Calculated properties

| compound | symmetry | system | functional | remark | result | measured |
|---|---|---|---|---|---|---|
| rhombohedral InAl3N3As | R3m, No. 160 | biaxially strained by +0.75% in the (0001) plane | r²SCAN | doubtful: the k-mesh, or the interpolation on it, may be too coarse; without LO-TO splitting | highest zone-center phonon frequency 726 cm⁻¹ | - |
| monoclinic Sn2Nb2O7 | C2/m, No. 12 | - | GW (G0W0@r2SCAN) | - | calculated band gap 3.05 eV | Sn2Nb2O7 (pyrochlore, cubic, Fd-3m): band gap 2.22 eV (powder, UV-vis diffuse reflectance) |
| AlGaS2Te | Cc | - | GGA-PBEsol | doubtful | hole mass (harmonic mean over directions) 1.717 m_e | - |
| CuBrCl | P2/m | - | r2SCAN+D3(BJ) | - | net magnetic moment 0.33 μB per atom | - |
| tetragonal FeCoS2 | P-4m2, No. 115 | with the lattice vectors of MnCoS2 | HSE | - | calculated band gap 0.00 eV | - |
| rhombohedral Rh2PtCoAl4 | R-3m, No. 166 | - | HSE | - | calculated band gap 0.00 eV | - |
| tetragonal ordered InAs0.8Sb0.2 | I-4, No. 82 | sheared by +2.4% between the [001] and [110] axes | GFN1-xTB (tight binding) | - | lowest optical phonon at the zone centre (negative if imaginary) 23.54 cm⁻¹ | - |
| La2NiZnSi2 | Pmm2 | - | PET-OMat-S (machine-learned potential) | without LO-TO splitting | highest zone-center phonon frequency 311 cm⁻¹ | - |
| orthorhombic ordered In0.8Al0.2P | Imm2, No. 44 | - | r2SCAN-L | - | hole mass (harmonic mean over directions) 0.234 m_e | - |
| half-Heusler TiPdGe | - | biaxially strained by -1.5% in the (110) plane | GGA-PBEsol | - | volume 16.7 Å³ per atom | unstrained TiPdGe (P-62m): volume 15.52 Å³/atom (293 K, diffraction) |
| tetragonal ordered Cd0.6Zn0.4Te | I-4m2, No. 119 | - | Stillinger-Weber (force field) | - | volume 31.6 Å³ per atom | - |
| rhombohedral HgSnF6 | R-3, No. 148 | - | LDA | - | volume 13.9 Å³ per atom | - |